Simulation summary

vdW-DF-cx gives C46H54Si2 (P-1, triclinic) (at 2 GPa) a harmonic mean of the directional hole effective masses of 2.113 mₑ. DFT (r2SCAN) gives RbCrSnSe4 (P1, triclinic) an a-axis length of 3.849 Å, a lattice parameter b of 6.534 Å, a lattice parameter c of 8.548 Å, a theoretical density of 4.588 g/cm^3 and an avg. NN distance rNN of 2.713 Å. hybrid DFT (HSE06) gives Y2SiSe (R-3m, rhombohedral) (remark: without LO-TO splitting) a highest-frequency Γ mode without LO–TO splitting of 310 1/cm. DFT (PBEsol) gives Cr3Si (Pm-3n) (+3% biaxial strain in the (001) plane) a volume per atom of 11.7 Å3/atom. Measurements on unstrained Cr3Si (Pm-3n) find a volume of 11.81 Å³/atom (diffraction). DFT (PBEsol) predicts that rhombohedral KNbO3 (-1.5% biaxial strain in the (11-20) plane) (remark: doubtful) has a harmonic mean of the directional hole effective masses of 1.507 mₑ. DFT (r2SCAN) predicts that Y2AlBN4 (P-6m2, hexagonal) has a theoretical density of 3.882 g/cm^3, an avg. NN distance rNN of 1.871 Å, an a-axis length of 3.713 Å, a lattice parameter c of 9.731 Å and an average nearest-neighbor distance at the 5-coordinate Y site of 2.316 Å. TM gives B-Ta2O5 (+0.5% biaxial strain in the (001) plane) a calculated band-gap energy of 3.23 eV. In the lab, unstrained Ta2O5 (phase not stated) shows a band gap of 4.0 eV. DD-r2SCANH gives Ba4YAsO8 (Cmmm) a calculated band-gap energy of 5.59 eV.